Ag2GeTeS2 (space group Imm2), (010) surface / r²SCAN / surface energy 0.27 J/m2
hexagonal NaNbSe2 (space group P63/mmc) / r2SCAN+rVV10 / volume 20.1 Å³/atom [measured: volume = 20.10 Å³/atom (diffraction)]
rhombohedral Ti3VC4 (space group R-3m), spin-orbit: if heavy / r2SCAN with the coupling to phonons / Sommerfeld coefficient γ in r2SCAN, with any correction for spin-orbit coupling 8.25 mJ/(mol K²)
monoclinic ZrTi4C5 (space group C2/m) / r²SCAN / formation energy -0.94 eV/atom
Hf3CoGe3 (space group C2/m) / r²SCAN / theoretical band gap 0.00 eV
tetragonal scheelite BVO (space group I41/a) / r2SCANh / formation energy -2.10 eV/atom
cubic Tm4NiHg (space group F-43m) / r2SCAN, with independent particles / film's extinction coefficient k at 365 nm 2.60 / film's refractive index n at 365 nm 1.60
monoclinic La4Ru3 (space group C2/m) / r²SCAN / formation energy -0.24 eV/atom
stannite copper cadmium tin sulfide / HSE06 / theoretical least direct gap 1.19 eV / density 4.69 g/cm³ / energy above competing phases -16 meV/atom [measured: band gap = 1.29 eV (stannite, direct), density = 4.77 g/cm³ (tetragonal, calculated from X-ray cell)]
pyrochlore La2Hf2O7 (space group Fd-3m) / r2SCAN+rVV10 / volume 14.1 Å³/atom
monoclinic Bi6TiO8(PO4)2 (space group C2) / r2SCAN with independent particles and HSE06's gap, at long wavelengths / long-wave birefringence by independent particles 0.056 / long-wave refractive index by independent particles 2.13
orthorhombic NaErTi2O6 (space group Pmn21) / r2SCANh (remark: 4f levels left out) / theoretical least direct gap 3.90 eV / theoretical band gap with spin-orbit coupling 3.81 eV
Th3AsN3 (space group R-3), (11-26) surface / r²SCAN / surface energy 1.01 J/m2
rhombohedral LiSnP (space group R-3m) / Boltzmann equation in r2SCAN / share of the lattice thermal conductivity that is tunnelling between modes at 300 K by the Boltzmann equation in r2SCAN 3.56 % / mean width of the phonons, as a share of their frequency, in r2SCAN with dispersion forces at 300 K 2.6 %
Na2NiO2 (space group Cmc21) / r2SCAN+U+rVV10 / bulk modulus 86 GPa
TbCrO4 (space group I41/amd) / r2SCAN+U / density 5.73 g/cm³ / energy above competing phases -13 meV/atom